Computed values

Q: What does r²SCAN+SOC give for Ge2 Si2 Ta1 Ti3 in Pmmm?
A: The N(E) within ~0.2 eV of EF is 0.546 states/eV per atom.

Q: What does HSE give for cadmium zinc selenide (CdZn4Se5) in R3m?
A: The calculated lowest direct band-gap energy E_dir is 1.891 eV.
In experiments on Cd0.2Zn0.8Se (alloy, zincblende, F-43m), the band gap is 2.37 eV (film, 300 K, spectroscopic ellipsometry).

Q: What does GGA-PBEsol give for half-Heusler TiPtGe in F-43m?
A: The volume is 17.3 A^3/atom.

Q: What does MS0 give for silver antimonide (Ag3Sb) in Pmmn (ε_biax = +0.75% in the (010) plane)?
A: The N(E) within ~0.2 eV of EF is 0.207 states/eV per atom, the E(ε) − E(0) is 0.419 meV atom⁻¹ and the average in-plane normal stress (+ tensile, − compressive) is 0.976 GPa.

Task: estimate the LDA result for Al4NAs2P in I-4.
Answer: incompressibility 99 GPa

Task: estimate the DD-RSH-CAM result for potassium lutetium aluminum oxide (K2LuAlO4) in P2/m.
Answer: calculated band gap 6.76 eV

Q: What does r²SCAN give for magnesium zinc oxide (MgZnO2) in P-6m2 (+2.4% strain applied along the [1-100] axis)?
A: The avg. transverse strain εT is -0.942 %.

Task: estimate the WC result for C15 ZrCo2 in Fd-3m.
Answer: N(E) within ~0.2 eV of EF 1.264 states/eV per atom

Q: What does HSE give for strontium lutetium iron oxide (Sr2LuFeO6) in Fm-3m (remark: not the ground state)?
A: The ρ is 6.622 g/cc, the mean nearest-neighbour distance is 2.062 Å, the unit cell dimension a is 7.956 Å and the average of the 6 shortest interatomic distances from the Lu site is 2.143 Å.

Task: estimate the GGA-PBEsol result for Al1 As2 Ga2 In1 N2 in Pm.
Answer: formation energy -0.18 eV per atom

Task: estimate the PET-OMAD-S (machine-learned potential) result for SrZnSi3 in I4mm.
Answer: G_VRH 28.59 GPa, E_VRH 75.41 GPa, C11 96.63 GPa, C12 56.38 GPa, C13 49.14 GPa and C33 122.5 GPa

Q: What does r²SCAN give for CuLuSe2 in P3m1 (remark: without LO-TO splitting)?
A: The highest phonon wavenumber at q = 0 (without LO–TO splitting) is 229 cm-1.

Task: estimate the PBEsol+U result for Ba1 Cr1 O6 Sr1 Ta1 in F-43m (8 GPa) (remark: not the ground state).
Answer: magnetization M 0.30 μB/atom

Q: What does PET-OMAD-S (machine-learned potential) give for barium magnesium cadmium germanide (Ba2MgCd3Ge4) in C222 (ε_biax = +1% in the (001) plane) (remark: without LO-TO splitting)?
A: The highest phonon wavenumber at q = 0 (without LO–TO splitting) is 228 cm-1.

Q: What does AK13 give for CsLiGeF6 in P312 (on the lattice of RbLiGeF6)?
A: The average electronic part of the relative permittivity is 1.891, the long-wavelength refractive index n∞ averaged over polarisation directions is 1.375 and the extraordinary minus ordinary refractive index is 0.012.

Task: estimate the r²SCAN result for Ag1 As1 Se4 Zn1 in I-4.
Answer: formation energy -0.28 eV per atom